Formula & Space group & System & Theory & Remark & Result & lab value \\
\hline
triclinic tetralithium silicate & P$\bar{1}$, no. 2 & fluorine substitutional on oxygen (site 2 of 4), 1 in 16 & PBE & - & substitution energy 2.6 eV & - \\
monoclinic ordered Hf$_{0.125}$Ti$_{0.875}$Si & Pm, no. 6 & niobium substitutional on titanium (site 7 of 7), 1 in 14 & r²SCAN+D3(BJ) & doubtful: it includes the strain energy of another functional's geometry & substitution energy 0.2 eV & - \\
ordered MoSe$_{0.5}$Te$_{1.5}$ & - & nanosheet & LDA & doubtful: the k-points may have missed a band edge, or a crossing of bands & electron affinity 4.6 eV & - \\
NiCu$_2$Al$_3$ & - & (10$\bar{1}$0)-oriented film, about 7 Å thick ({211} on the underlying cubic axes), with Co for the outermost Al & PBEsol & - & mean distance to the nearest neighbour 2.414 Å; height between the outermost atoms 5.174 Å; distance from a replaced site to the nearest atom of the rest of the film 2.369 Å & - \\
(110) fluorite-type Al$_2$Cu surface & - & 4.1 Å film & r2SCAN & - & surface energy 1.4 J/m² & - \\
monoclinic RbAuCl$_3$ & C2/m, no. 12 & - & PBEsol & - & formation energy -1.1 eV per atom & - \\
monoclinic ordered BiSbS$_{1.5}$Te$_{1.5}$ & Cm, no. 8 & nanosheet, 1 layer & r²SCAN+D3(BJ) & doubtful: it includes the strain energy of another functional's geometry & formation energy -0.2 eV per atom & - \\
orthorhombic ordered PdSi$_{0.5}$Ge$_{0.5}$ & Pmc2$_1$, no. 26 & - & MS2 & doubtful: it includes the strain energy of another functional's geometry & formation energy -0.5 eV per atom & - \\
copper & - & (001)-oriented film, about 11 Å thick, with Pt for the outermost Cu & optB86b-vdW & - & calculated band gap 0.0 eV & - \\
rock-salt lead monoselenide & - & neutral antisite selenium on the lead sublattice, 32-atom cell, Pb-rich & LDA & - & formation energy 3.3 eV & - \\
Heusler TiCo2Sn & Fm-3m & (110) surface, 6.4 Å film & PBE & doubtful: it includes the strain energy of another functional's geometry & surface energy 1.7 J/m² & - \\
(001) α-Sr$_2$CrO$_4$ surface & - & 12.7 Å film & PBEsol & - & calculated band gap 0.0 eV & Sr2CrO4 (I4/mmm): band gap = 0.3 eV (film, in-plane optical conductivity) \\
(100) orthorhombic Ti$_2$Mo$_2$CN surface & Imm2, no. 44 & 4.2 Å film & PBE & - & calculated band gap 0.0 eV & - \\
AlSb & Cmc21 & under -1% of biaxial strain in the (10-10) plane & rSCAN & - & calculated widest gap near the Fermi level 1.193 eV; calculated gap between filled and empty levels 1.193 eV & unstrained AlSb (sphalerite, F-43m): band gap = 1.6 eV (298 K) \\
trigonal ordered K$_{2.5}$Na$_{0.5}$Sb & P3m1, no. 156 & - & PBEsol & doubtful & hole mass (harmonic mean over directions) 1.291 m_e & - \\
HfSn3S4Se4 & Pm & sheet, 2 layers & HSE06@PBE & - & calculated smallest direct gap 1.579 eV & - \\
KAu4Sn2 & I4/mcm & - & r2SCAN & - & density of states within about 0.4 eV of the Fermi level 0.334 states/eV per atom & - \\
trigonal Zr$_6$CN$_5$ & P$\bar{3}$m1, no. 164 & - & PET-OMat-S (machine-learned potential) & - & shear modulus (Hill average) 135.1 GPa; Young's modulus (Hill average) 339.7 GPa; elastic constant C11 407.7 GPa; elastic constant C12 136.4 GPa; elastic constant C13 156.7 GPa; elastic constant C33 380.4 GPa & - \\
Cd3SSeTe & P3m1 & (11-20) surface, 8.7 Å film & PBEsol & - & surface energy 0.3 J/m² & - \\
(001) orthorhombic WGeSi surface & Cmcm, no. 63 & 9.2 Å film & PBE & - & work function 4.6 eV & - \\
monoclinic ordered W$_{0.5}$Mo$_{0.5}$S$_{1.5}$Te$_{0.5}$ & Pm, no. 6 & - & rev-vdW-DF2 & - & bulk modulus 50 GPa & - \\
tetragonal lithium manganese arsenate & I$\bar{4}$, no. 82 & - & PET-OMat-S (machine-learned potential) & - & volume 14 Å³ per atom & - \\
orthorhombic indium oxide bromide & Pmmn, no. 59 & nanosheet, 2 layers & LDA & - & electron affinity 5.3 eV & - \\
monoclinic ordered PdSi$_{0.75}$Ge$_{0.25}$ & Pm, no. 6 & - & PBE & - & density of states within about 0.4 eV of the Fermi level 0.263 states/eV per atom & - \\